tetragonal Zn$_{2}$GaPN$_{4}$ [I$\bar{4}$], (102)-oriented surface
functional: r²SCAN
surface formation energy: 2.12 J m-2

orthorhombic CuPtO$_{2}$ [Pmmm]
functional: Meep, on r2SCAN+U
ER of the wire-grid polarizer (WGP) at 365 nm: 4.8 dB
wire-grid polarizer transmittance at 365 nm: 80 %

cubic trimagnesium dibismuthide [Ia$\bar{3}$], (111)-oriented surface
functional: r²SCAN
surface formation energy: 0.36 J m-2

rhombohedral Mg$_{3}$B$_{2}$ [R$\bar{3}$m], spin-orbit: if heavy
functional: r2SCAN with the coupling to phonons
r2SCAN electronic specific heat coefficient γ, including any spin-orbit correction: 2.88 mJ/(mol K²)

Tl2TiW2Se6 [P-62m]
functional: r2SCAN+rVV10
net magnetic moment μ: 0.00 Bohr magnetons per atom

hexagonal Sc$_{2}$H$_{2}$S [P6$_{3}$/mmc], (10$\bar{1}$0)-oriented surface
functional: r²SCAN
electron work function: 3.61 eV

rhombohedral AcScO$_{3}$ [R$\bar{3}$c], (10$\bar{1}$4)-oriented surface
functional: r²SCAN
surface formation energy: 1.20 J m-2

tetragonal NaScSe [P4/nmm], (001)-oriented surface
functional: r2SCAN+rVV10
electron work function: 3.33 eV

tetragonal Ag$_{2}$Sn$_{2}$Ge$_{3}$P$_{6}$ [I$\bar{4}$2m], temperature: 300
functional: Boltzmann equation in PET-MAD, on a structure that the potential relaxed and DFT didn't
average lattice thermal conductivity at 300 K from the Boltzmann transport equation with a machine-learned potential: 0.82 W/mK
phonon thermal conductivity in the direction of highest conductivity at 300 K from Boltzmann transport calculations with an ML potential: 0.84 W/mK
κ$_{L}$ along the lowest-κ direction at 300 K (MLIP, BTE): 0.76 W/mK
κ$_{ph}$ anisotropy ratio (max/min, 300 K, MLFF + BTE): 1.10
average lattice thermal conductivity without isotope scattering at 300 K from the Boltzmann transport equation with a machine-learned interatomic potential: 0.82 W/mK
mode-averaged relative phonon linewidth ⟨Γ/ω⟩ (MLFF + BTE, 300 K): 2.30 %

CsInSb4 [Pnma], temperature: 300
functional: r2SCAN+rVV10
highest principal lattice thermal conductivity (LTC) at 300 K from an r2SCAN phonon BTE calculation: 2.80 W/mK
mean κ$_{lat}$ at 300 K with no phonon–isotope scattering (r2SCAN phonon BTE): 1.36 W/mK
relative weight of four-phonon processes in the scattering of heat-conducting phonons at 300 K (r2SCAN Boltzmann transport): 14.0 %
cutoff MFP giving half of the total lattice thermal conductivity at 300 K by the BTE with the r2SCAN meta-GGA: 15.2 nm
κ$_{L}$ along a at 300 K (BTE, r2SCAN): 0.69 W/mK
lattice thermal cond. κ$_{latt}$ ∥ b (T = 300 K, r2SCAN, Boltzmann eq.): 2.80 W/mK

hexagonal molybdenum mononitride [P$\bar{6}$m2]
functional: r²SCAN
bulk elastic modulus: 369 GPa
measured: MoN (P63mc): bulk modulus 360 GPa (polycrystal, ultrasonic velocities)

NaCuMgTiO4 [P21/m]
functional: r2SCAN+U, of the electrons alone, at long wavelengths
birefringence magnitude: 0.290
index of refraction: 2.137

SrTeO3 [C2/c], temperature: 300
functional: Boltzmann equation in r2SCAN
mean relative phonon linewidth at 300 K (BTE, r2SCAN): 7.86 %
off-diagonal share of the lattice thermal conductivity at 300 K from r2SCAN Boltzmann transport: 68.00 %

hexagonal HgW$_{6}$O$_{18}$ [P6]
functional: HSE
calculated electronic band gap: 0.93 eV

rhombohedral LaOs$_{3}$IrSb$_{12}$ [R$\bar{3}$]
functional: HSE
calculated E$_{g}$ (direct): 1.22 eV

NaBaMgGeN3 [C2/m]
functional: HSE
calculated E$_{g}$ (direct): 2.87 eV

tetragonal KGaSe$_{2}$ [I$\bar{4}$m2], (112)-oriented surface
functional: r2SCAN+rVV10
surface formation energy: 0.49 J m-2

orthorhombic TiB$_{2}$O$_{5}$ [Amm2]
functional: r2SCANh
high-frequency dielectric constant ε$_{∞}$: 3.10
lowest zone-centre optical mode frequency: -119 1/cm
max. Gamma-point phonon frequency (incl. LO/TO splitting): 1573 1/cm

Ti2PoO6 [P-1]
functional: r2SCANh
high-frequency dielectric constant ε$_{∞}$: 5.70
lowest zone-centre optical mode frequency: 78 1/cm
max. Gamma-point phonon frequency (incl. LO/TO splitting): 842 1/cm

TlBaLaSc2Se2S4 [Cc]
functional: HSE
κ$_{ph}$ at 300 K along the most thermally conductive direction, from the BTE at the HSE06 level: 0.92 W/mK

tetragonal YPt$_{2}$CdBi$_{2}$ [I$\bar{4}$2d]
functional: r2SCAN+rVV10
E$_{f}$: -0.68 eV per atom

monoclinic MgP$_{8}$Te [P2$_{1}$/m]
functional: r2SCAN+rVV10
calculated Kane energy at the minimum direct band gap: 1.06 eV

monoclinic AlSnF$_{5}$ [P2$_{1}$/c]
functional: r²SCAN
bulk elastic modulus: 28 GPa

orthorhombic AgAuHg [Ama2]
functional: r2SCAN+rVV10
bulk elastic modulus: 110 GPa